In experiments on NdRh2Si2 (I4/mmm), the volume is 16.48 Å³/atom (diffraction). At the PBE level, NdRh2Si2 (space group I4/mmm) shows a cell volume per atom of 17.2 Å^3/atom.

At the r2SCAN level, RbCoMn2O4 (space group I-4) shows a heat of formation of -1.56 eV/atom.

Experiment gives LiBr (Fm-3m) a density of 3.46 g/cm³ (theoretical density) and a cohesive energy of 3.25 eV per atom (from formation heats). According to PBE, lithium bromide (LiBr) (space group F-43m) has a ρ_calc of 2.82 g cm⁻³, a decomposition energy ΔEd (compound minus competing phases) of -1067 meV per atom and a cohesive energy of 3.07 eV/atom.

According to PBE, KAlTe2 (space group I4/mcm) has a cell volume per atom of 33.6 Å^3/atom.

According to PBEsol, calcium ferrate(IV) (CaFeO3) (space group Im-3) has a ρ_calc of 4.69 g cm⁻³ and an electronic DOS g(EF) of 0.27 per eV per atom.

According to r2SCAN+rVV10, cesium tetrafluoroaurate (CsAuF4) (space group Immm) has a shear elastic modulus of 11 GPa and an elastic modulus (E) of 30 GPa.

According to r2SCAN+U, cobalt tetrafluoride (CoF4) (space group I4_1md) has a degree of spin polarisation of a current flowing in the best direction of 0.0 %, a maximal altermagnetic spin-splitting energy of 0.00 eV, an average altermagnetic (AM) splitting of opposite-spin bands of 0.000 eV and an energy of the lowest non-altermagnetic order relative to the lowest altermagnetic order of -1.6 meV per magnetic atom.

According to PBE, Sc5MnSi2 (space group Cmcm) has a ρ_calc of 3.53 g cm⁻³, a decomposition energy ΔEd (compound minus competing phases) of 96 meV per atom, a cohesive energy of 4.64 eV/atom and an electronic DOS g(EF) of 0.92 per eV per atom.

At the r2SCAN level, BaY2O4 (space group Cmcm) shows a heat of formation of -3.54 eV/atom.

Experiment gives RbSnF3 (P21/c) a volume of 20.64 Å³/atom (296 K, diffraction). At the PBEsol level, RbSnF3 (space group P6_3mc) shows a cell volume per atom of 28.1 Å^3/atom.

According to r2SCAN0, Cs2ThCl6 (space group P-3m1) has a calculated direct gap Eg^dir of 7.52 eV and a ρ_calc of 3.83 g cm⁻³.

According to r2SCAN, LaNi3Al6 (space group P6/mmm) (non-spin-polarized) has a calculated E_gap of 0.00 eV.

At the r2SCANh level, ordered Ga0.5Al0.5P (space group P6_3mc) shows a heat of formation of -0.65 eV/atom.

At the r2SCAN linear response level, RbFe2Te3 (space group Cmcm) shows a magnon bandwidth from linear-response theory of 261 meV, a Curie-Weiss temperature from linear response of -928 K and a magnon velocity vm calculated by the linear-response method of 76.7 km/s.

At the r2SCAN+U level, PbNiF4 (space group C2/c) shows a net magnetization of 0.00 μB/atom.

At the PBE level, V6ZnP (space group Pm-3) shows a ρ_calc of 6.43 g cm⁻³, a decomposition energy ΔEd (compound minus competing phases) of 68 meV per atom, a cohesive energy of 4.89 eV/atom and an electronic DOS g(EF) of 1.73 per eV per atom.

According to r2SCAN, ScTiFe2Co4 (space group P4/mmm) has a heat of formation of -0.25 eV/atom.

At the r2SCAN level, KGd2CuMo4O16 (space group C2/c) shows a ρ_calc of 5.42 g cm⁻³, a decomposition energy ΔEd (compound minus competing phases) of -2 meV per atom and a cohesive energy of 5.84 eV/atom.

At the PBE level, UMoB4 (space group Cmmm) shows a largest local moment of 0.57 μB, a μ0M of 0.12 T, an unsigned degree of spin polarisation at EF of 12 % and a lowest energy among non-FM spin configurations, referenced to FM of 4 meV per magnetic atom.

At the r2SCAN level, Tm2Ir3Cu (space group P6_3/mmc) (remark: 4f moments left out) shows a net magnetization of 0.00 μB/atom.

At the r2SCAN+U level, Bi2FeCrO6 (space group Pc) shows a net magnetization of 0.00 μB/atom.

According to r2SCAN, Na3AuO3 (space group P4_2/mnm) has a cell volume per atom of 14.1 Å^3/atom.

According to HSE06, FeVO2(OH)2 (space group Fdd2) has a cell volume per atom of 8.2 Å^3/atom.

In the lab, Rb2CrCl4 (I4/mmm) shows a volume of 29.78 Å³/atom (diffraction). At the r2SCAN+U level, rubidium tetrachlorochromate(II) (Rb2CrCl4) (space group Cmce) shows a cell volume per atom of 29.6 Å^3/atom.